Simulation summary

At the DFT (PBEsol) level, ordered Ta0.5Nb0.5Mo in Pmmm shows a lattice parameter a of 3.196 angstrom, a b-axis length of 4.457 angstrom, a c of 4.578 angstrom, a volumetric mass density of 11.86 g/cc, a ⟨d_NN⟩ of 2.742 angstrom and a distance from niobium to the closest atom in its first coordination shell of 2.742 angstrom.

According to DFT (PBEsol), ordered Mg0.5Zn0.5O in P3m1 (P3m1 configuration, 33% heteroatomic pairs) has a lattice parameter a of 3.265 angstrom, a c of 15.42 angstrom, a volumetric mass density of 4.259 g/cc and a ⟨d_NN⟩ of 1.973 angstrom.

According to DFT (PBE), half-Heusler NiTiSi ([111] axis strained uniaxially by +0.8%) has a lattice parameter a of 5.583 angstrom, a volumetric mass density of 5.140 g/cc, a ⟨d_NN⟩ of 2.413 angstrom, a distance from silicon to the closest atom in its first coordination shell of 2.413 angstrom, a maximum first-shell Si–neighbour separation r_max of 2.431 angstrom and an avg. transverse strain ε_T of -0.184 %.

At the r2SCAN meta-GGA level, Mo2WNb2 in R-3m (under biaxial strain of -3% in the (0001) plane) shows a lattice parameter a of 4.405 angstrom, a c of 14.49 angstrom, a volumetric mass density of 11.49 g/cc, a ⟨d_NN⟩ of 2.706 angstrom, a distance from molybdenum to the closest atom in its first coordination shell of 2.693 angstrom and a maximum first-shell Mo–neighbour separation r_max of 2.922 angstrom.

At the DFT (PBEsol) level, perovskite AlTi3C (at p = 6 GPa) shows a lattice parameter a of 4.094 angstrom, a volumetric mass density of 4.419 g/cc, a ⟨d_NN⟩ of 2.217 angstrom, a distance from carbon to the closest atom in its first coordination shell of 2.047 angstrom, a maximum first-shell C–neighbour separation r_max of 2.047 angstrom and a volume change of -3.386 %. In the lab, AlTi3C (perovskite, Pm-3m) at ambient pressure shows a = 4.16 Å.

According to DFT (PBEsol), ordered Hf0.5Zr0.5O2 in P21/c (under biaxial strain of -3% in the (001) plane) has a lattice parameter a of 5.641 angstrom, a b-axis length of 4.693 angstrom, a c of 5.928 angstrom, a volumetric mass density of 7.604 g/cc, a ⟨d_NN⟩ of 2.052 angstrom and a distance from zirconium to the closest atom in its first coordination shell of 2.054 angstrom.

At the rev-vdW-DF2 level, MgB2H8 in P-3m1 shows a lattice parameter a of 4.593 angstrom, a c of 5.455 angstrom, a volumetric mass density of 0.900 g/cc and a ⟨d_NN⟩ of 1.279 angstrom. Measurements on MgB2H8 (γ, Ia-3d) find a density of 0.5431 g/cm³.

According to DFT (PBE), CoPtPd2Si4 in Pm (-0.75% uniaxial strain along [001]) has a lattice parameter a of 5.515 angstrom, a b-axis length of 3.466 angstrom, a c of 5.963 angstrom, a volumetric mass density of 8.438 g/cc, a ⟨d_NN⟩ of 2.372 angstrom and a distance from palladium to the closest atom in its first coordination shell of 2.419 angstrom.

At the rev-vdW-DF2 level, SnWSe4 in P2/m (at 1 GPa) shows a lattice parameter a of 5.703 angstrom, a b-axis length of 3.564 angstrom, a c of 6.903 angstrom, a volumetric mass density of 7.333 g/cc, a ⟨d_NN⟩ of 2.576 angstrom and a distance from tungsten to the closest atom in its first coordination shell of 2.507 angstrom.

At the rVV10 level, AlBN2 in Pmma shows a lattice parameter a of 6.955 angstrom, a b-axis length of 2.767 angstrom, a c of 5.016 angstrom, a volumetric mass density of 2.265 g/cc and a ⟨d_NN⟩ of 1.544 angstrom.

At the DFT (PBEsol) level, Zn5MgS4Te2 in P3m1 (under biaxial strain of +3% in the (0001) plane) shows a lattice parameter a of 4.089 angstrom, a c of 19.52 angstrom, a volumetric mass density of 4.317 g/cc, a ⟨d_NN⟩ of 2.408 angstrom, a distance from tellurium to the closest atom in its first coordination shell of 2.580 angstrom and a maximum first-shell Te–neighbour separation r_max of 2.776 angstrom.

According to r²SCAN+D3(BJ), HfSSe in P3m1 (under biaxial strain of +1.5% in the (0001) plane) has a lattice parameter a of 3.738 angstrom, a c of 23.97 angstrom, a volumetric mass density of 6.631 g/cc, a ⟨d_NN⟩ of 2.600 angstrom, a distance from selenium to the closest atom in its first coordination shell of 2.660 angstrom and a maximum first-shell Se–neighbour separation r_max of 2.674 angstrom.

At the DFT (PBEsol) level, Ga2S2Te in I41md shows a lattice parameter a of 7.078 angstrom, a c of 10.16 angstrom, a volumetric mass density of 4.323 g/cc, a ⟨d_NN⟩ of 2.361 angstrom, a distance from sulfur to the closest atom in its first coordination shell of 2.311 angstrom and a maximum first-shell S–neighbour separation r_max of 2.357 angstrom.

According to DFT (PBE), SnInAg in Cm has a lattice parameter a of 11.12 angstrom, a b-axis length of 4.253 angstrom, a c of 3.128 angstrom, a volumetric mass density of 7.931 g/cc, a ⟨d_NN⟩ of 3.092 angstrom and an angle between the a and c axes of the conventional cell of 104.8 deg.

According to DFT (PBE), O3-NaCoO2 in R-3m (at 5 GPa) has a lattice parameter a of 2.901 angstrom, a c of 15.36 angstrom, a volumetric mass density of 5.069 g/cc, a ⟨d_NN⟩ of 2.030 angstrom, a distance from oxygen to the closest atom in its first coordination shell of 1.939 angstrom and a maximum first-shell O–neighbour separation r_max of 1.939 angstrom. When NaCoO2 (rhombohedral layered, R-3m) at ambient pressure is measured, a = 2.888, c = 15.599 Å (300 K, hexagonal setting, powder XRD).

According to r2SCAN meta-GGA, ordered Sn0.25Si0.75 in C2/m has a lattice parameter a of 13.31 angstrom, a b-axis length of 4.035 angstrom, a c of 7.034 angstrom, a volumetric mass density of 3.621 g/cc, a ⟨d_NN⟩ of 2.405 angstrom and an angle between the a and c axes of the conventional cell of 99.75 deg.

At the DFT (PBEsol) level, ordered Co2Hf0.5Zr0.5Si2 in Cmmm (under biaxial strain of -1.5% in the (001) plane) shows a lattice parameter a of 5.150 angstrom, a b-axis length of 9.409 angstrom, a c of 5.280 angstrom, a volumetric mass density of 8.020 g/cc, a ⟨d_NN⟩ of 2.326 angstrom and a distance from cobalt to the closest atom in its first coordination shell of 2.202 angstrom.

At the DFT (PBE) level, cubic perovskite KMnF3 in Pm-3m shows a lattice parameter a of 4.234 angstrom, a volumetric mass density of 3.304 g/cc and a ⟨d_NN⟩ of 2.292 angstrom. Experimentally, KMnF3 (Pm-3m) has a = 4.189 Å (cubic perovskite, 298 K) and a density of 3.42 g/cm³ (perovskite).

At the r2SCAN meta-GGA level, NbTiGe2 in Cmmm (under biaxial strain of -0.5% in the (001) plane) shows a lattice parameter a of 3.629 angstrom, a b-axis length of 4.721 angstrom, a c of 7.619 angstrom, a volumetric mass density of 7.277 g/cc, a ⟨d_NN⟩ of 2.612 angstrom and a distance from germanium to the closest atom in its first coordination shell of 2.594 angstrom.

According to DFT (PBE), TiWO4 in I-4m2 has a lattice parameter a of 3.936 angstrom, a c of 8.717 angstrom, a volumetric mass density of 7.272 g/cc, a ⟨d_NN⟩ of 1.970 angstrom, a distance from tungsten to the closest atom in its first coordination shell of 1.969 angstrom and a maximum first-shell W–neighbour separation r_max of 2.061 angstrom.

According to DFT (PBE), ordered ScIn0.5Ga0.5O3 in R3 (under biaxial strain of +1% in the (0001) plane) has a lattice parameter a of 5.386 angstrom, a c of 14.20 angstrom, a volumetric mass density of 5.175 g/cc, a ⟨d_NN⟩ of 2.049 angstrom, a distance from scandium to the closest atom in its first coordination shell of 2.072 angstrom and a maximum first-shell Sc–neighbour separation r_max of 2.213 angstrom.

According to DFT (PBE), AlIn2PAs2 in Cm (at p = 8 GPa) has a lattice parameter a of 13.43 angstrom, a b-axis length of 4.063 angstrom, a c of 5.744 angstrom, a volumetric mass density of 5.120 g/cc, a ⟨d_NN⟩ of 2.399 angstrom and a distance from aluminum to the closest atom in its first coordination shell of 2.301 angstrom.

At the r2SCAN meta-GGA level, MoW2N3 in Amm2 (under biaxial strain of +1% in the (001) plane) shows a lattice parameter a of 2.907 angstrom, a b-axis length of 2.890 angstrom, a c of 14.78 angstrom, a volumetric mass density of 13.52 g/cc, a ⟨d_NN⟩ of 2.188 angstrom and a distance from molybdenum to the closest atom in its first coordination shell of 2.213 angstrom.

According to DFT (PBEsol), InTe (indium monotelluride) in I4/mcm (under biaxial strain of +1% in the (001) plane) has a lattice parameter a of 8.416 angstrom, a c of 7.013 angstrom, a volumetric mass density of 6.484 g/cc, a ⟨d_NN⟩ of 2.998 angstrom, a distance from tellurium to the closest atom in its first coordination shell of 2.828 angstrom and a maximum first-shell Te–neighbour separation r_max of 2.828 angstrom. As measured, unstrained InTe (TlSe type (B37), I4/mcm) has a = 8.42, c = 7.12 Å. As measured, unstrained InTe (tetragonal, I4/mcm) has a density of 6.29 g/cm³.